Calculated properties

Crystal & Symmetry & Case & experiment & Theory & Maximum directional lattice thermal conductivity at 300 K from the Boltzmann transport equation with r2SCAN [W m-1 K-1] & Isotropic average of the lattice thermal conductivity tensor at 300 K without isotopic disorder (phonon Boltzmann equation, r2SCAN meta-GGA) [W m-1 K-1] & Fractional four-phonon contribution to the inverse lifetime of heat-carrying phonons at 300 K from Boltzmann transport theory at the r2SCAN level [%] & MFP below which phonons contribute 50% of κ$_{lat}$ at 300 K (r²SCAN, BTE) [nm] & BTE-calculated LTC along the a axis at 300 K using r2SCAN [W m-1 K-1] & κ$_L$ along b at 300 K (r2SCAN, phonon BTE) [W m-1 K-1] \\
\hline
calcite-type ScBO3 & R-3c & temperature: 300 & thermal conductivity = 23 W/(m K) (along c, 300 K, absolute steady-state longitudinal heat flow) & DFT (r2SCAN) & 18.33 & 18.13 & 4.7 & 32.7 & 18.33 & 18.33 \\